NbRu₂Al in #123 by PBEsol -> cell volume per atom 14.3 Å³ per atom [observed: NbRu2Al (Fm-3m): volume = 14.43 Å³/atom (diffraction)]